GGA-PBEsol gives GdOF (R-3m) a lattice constant a of 3.836 Å, a cell parameter along the c axis of 19.17 Å, a density of 7.840 g/cm³ and an average nearest-neighbor distance of 2.341 Å. In experiments on it, a = 3.868, c = 19.269 Å (powder X-ray diffraction). In experiments on GdOF (phase not stated), the density is 7.67 g/cm³. PBE+D3(BJ) predicts that W3MoS2Se6 (P3m1, trigonal) has a CBM effective mass of 0.52 m0.